- tetragonal MnC₄N₆ in P4₂/mnm: PBE0 (remark: not the ground state) calculated maximum gap around the Fermi energy 5.578 eV, calculated energy gap between occupied and unoccupied states 5.578 eV, largest atomic spin magnetic moment 4.440 Bohr magnetons; vs experiment: MnC4N6 (Pnnm): ordered moment 4.61 μB (for Mn, neutron powder diffraction)
- rhombohedral In₄GaAl₂As₇ in R3m, neutral native indium interstitial, 42 atoms per supercell: HSE06 calculated maximum gap around the Fermi energy 0.492 eV, calculated energy gap between occupied and unoccupied states 0.000 eV
- InMn2GaO6 in R3, F substituting for O (3-fold site), 1 in 24: HSE06 calculated maximum gap around the Fermi energy 1.430 eV, calculated energy gap between occupied and unoccupied states 1.430 eV, total spin moment m_s of the cell 33 Bohr magnetons, largest atomic spin magnetic moment 4.286 Bohr magnetons
- β-cristobalite SiO₂ in I-42d, beryllium-for-silicon substitution, 1 out of 16: r2SCAN+rVV10 calculated maximum gap around the Fermi energy 5.207 eV, calculated energy gap between occupied and unoccupied states 1.171 eV; vs experiment: undoped SiO2 (phase not stated): band gap 9.0 eV (indirect)
- orthorhombic ZnTe in Pmmn, indium-for-zinc substitution (site 1 of 2), 1 out of 12: TM calculated maximum gap around the Fermi energy 0.906 eV, calculated energy gap between occupied and unoccupied states 0.000 eV; vs experiment: undoped ZnTe (F-43m): band gap 2.26 eV (bulk)
- orthorhombic KTl in Cmce: HSE06 calculated maximum gap around the Fermi energy 0.353 eV, calculated energy gap between occupied and unoccupied states 0.353 eV
- cubic LaCrF₆ in Fm-3m, neutral copper in an interstitial position, 32 atoms per supercell: LDA calculated maximum gap around the Fermi energy 0.538 eV, calculated energy gap between occupied and unoccupied states 0.374 eV
- MgSnN2 in Pna21: PBE0 calculated maximum gap around the Fermi energy 2.959 eV, calculated energy gap between occupied and unoccupied states 2.959 eV; vs experiment: MgSnN2 (alloy, Fm-3m): band gap 2.3 eV
- cubic SnS₂ in Fd-3m: HSE06 calculated maximum gap around the Fermi energy 2.086 eV, calculated energy gap between occupied and unoccupied states 2.086 eV; vs experiment: SnS2 (hexagonal, P-3m1): band gap 2.22 eV (300 K)
- orthorhombic Sb₂S₃, cadmium-for-antimony substitution (3-fold site), 1 out of 16: HSE06+D3(BJ) calculated maximum gap around the Fermi energy 1.630 eV, calculated energy gap between occupied and unoccupied states 0.000 eV; vs experiment: undoped Sb2S3 (orthorhombic, Pnma): band gap 1.72 eV (298 K, direct)
- Pb2CdSeTe2 in P-3m1, neutral Cd-on-Pb antisite, 24-atom cell: M05-2X calculated maximum gap around the Fermi energy 2.784 eV, calculated energy gap between occupied and unoccupied states 2.784 eV
- monoclinic Ga₃Al₃P₄Sb₂ in Cm, germanium-for-aluminum substitution (site 1 of 3), 1 out of 9: r²SCAN calculated maximum gap around the Fermi energy 0.671 eV, calculated energy gap between occupied and unoccupied states 0.000 eV
- Cd2Zn5Te7 in R3m, Tl substituting for Cd (site 1 of 2), 1 in 6: r²SCAN calculated maximum gap around the Fermi energy 0.706 eV, calculated energy gap between occupied and unoccupied states 0.000 eV
- TiO2-II in Pbcn, As substituting for Ti, 1 in 8: r²SCAN calculated maximum gap around the Fermi energy 2.451 eV, calculated energy gap between occupied and unoccupied states 0.000 eV; vs experiment: TiO2 (Pbcn): optical gap 3.18 eV (nanostructure, roughly, taken as an indirect gap, at an unstated temperature, by EELS and diffuse reflectance, on a nanocrystalline powder)
- InGa2P3 in P2: evGW@r2SCAN calculated maximum gap around the Fermi energy 1.970 eV, calculated energy gap between occupied and unoccupied states 1.970 eV
- ZrSn4S7Se3 in P3m1, As substituting for Se (site 1 of 3), 1 in 9: HSE06+D3(BJ) (remark: doubtful: a missing or small moment may come from starting with too little spin, or none) calculated maximum gap around the Fermi energy 0.516 eV, total spin moment m_s of the cell 0.000 Bohr magnetons, largest atomic spin magnetic moment 0.000 Bohr magnetons
- monoclinic MgLu₂TiO₆ in P2₁/c, neutral titanium vacancy defect, 40 atoms per supercell: r2SCAN50 (remark: doubtful) calculated maximum gap around the Fermi energy 4.969 eV
- rhombohedral ordered CdS₀.₇₅Te₀.₂₅ in R3m: HSE06 calculated maximum gap around the Fermi energy 0.670 eV, calculated energy gap between occupied and unoccupied states 0.670 eV
- orthorhombic K₂Te₃ in Pnma, sulfur-for-tellurium substitution (6-fold site), 1 out of 24: HSE12s calculated maximum gap around the Fermi energy 1.098 eV, calculated energy gap between occupied and unoccupied states 1.098 eV
- orthorhombic Y₃SbO₇ in Cmcm, germanium-for-antimony substitution, 1 out of 4: HSE06 calculated maximum gap around the Fermi energy 4.330 eV, calculated energy gap between occupied and unoccupied states 0.675 eV, total spin moment m_s of the cell 1 Bohr magnetons, largest atomic spin magnetic moment 0.216 Bohr magnetons
- trigonal ordered Hf₀.₈Zr₀.₂S₁.₈Se₀.₂ in P3m1, neutral native sulfur interstitial, 45 atoms per supercell: B1WC calculated maximum gap around the Fermi energy 1.348 eV, calculated energy gap between occupied and unoccupied states 1.348 eV
- hexagonal La₃CrAlS₇ in P6₃: SCAN+rVV10 calculated maximum gap around the Fermi energy 0.860 eV, calculated energy gap between occupied and unoccupied states 0.062 eV
- rhombohedral In₂AlN₃ in R3: DD-RSH-CAM calculated maximum gap around the Fermi energy 1.929 eV, calculated energy gap between occupied and unoccupied states 1.929 eV
- orthorhombic InGa₆P₂As₅ in Imm2, germanium-for-gallium substitution (site 5 of 6), 1 out of 12: HSE06 calculated maximum gap around the Fermi energy 0.882 eV, calculated energy gap between occupied and unoccupied states 0.000 eV